formula & space group & system & method & mean atomic volume [Å³/atom] & experiment \\
\hline
CoRu & #156 & -2% (0001) biaxial strain & MACE-MPA-0 (machine-learned potential) & 12.2 & - \\
SiS2 & P63/mmc & - & LDA & 17.1 & SiS2 (I-42d): volume = 21.34 Å³/atom (diffraction) \\
aluminium antimonate & #4 & under 1.5 GPa & PET-OMat-S (machine-learned potential) & 18.1 & - \\
CInScTa & #187 & ordered, space group P$\bar{6}$m2, 33% unlike pairs & PBE & 16.9 & - \\
ordered Ga$_{0.5}$Al$_{0.5}$As$_{0.5}$Sb$_{0.5}$ & #160 & +2% (0001) biaxial strain & LDA & 26.0 & - \\
B33 ZrNi & Cmcm & - & PBEsol & 16.1 & volume = 16.65 Å³/atom (diffraction) \\
Br$_2$GeKSb & #187 & under 1.5 GPa & PBE & 35.2 & - \\
Se$_6$SiW$_6$Zn & #174 & - & GFN1-xTB (tight binding) & 19.9 & - \\
ordered Ba$_{0.5}$Sr$_{0.5}$RuO$_3$ & #38 & uniaxial strain ∥ [100]: +1% & MACE-MPA-0 (machine-learned potential) & 13.2 & - \\
ordered Ga$_{0.5}$Al$_{0.5}$Sb$_{0.25}$P$_{0.25}$As$_{0.5}$ & #39 & - & PBEsol & 23.5 & - \\
normal spinel magnesium aluminium oxide & - & -0.5% (001) biaxial strain & PBEsol+D3 & 9.5 & unstrained MgAl2O4 (Fd-3m): volume = 9.87 Å³/atom (diffraction) \\
tripotassium antimonide & #194 & under 3 GPa & PET-OMAD-S (machine-learned potential) & 35.0 & K3Sb (P63/mmc) at ambient pressure: volume = 42.02 Å³/atom (diffraction) \\
cobalt monotelluride & #194 & -0.75% (0001) biaxial strain & r²SCAN+SOC & 17.1 & - \\
Ir$_2$PtSi$_4$Ti & #6 & under 10 GPa & LDA & 13.9 & - \\
ordered Cd$_{0.5}$Hg$_{0.5}$BrI & #115 & uniaxial strain ∥ [110]: -0.5% & PBE+D3(BJ) & 36.7 & - \\
AlAs$_3$B$_2$ & #164 & under 0.5 GPa & LDA & 15.6 & - \\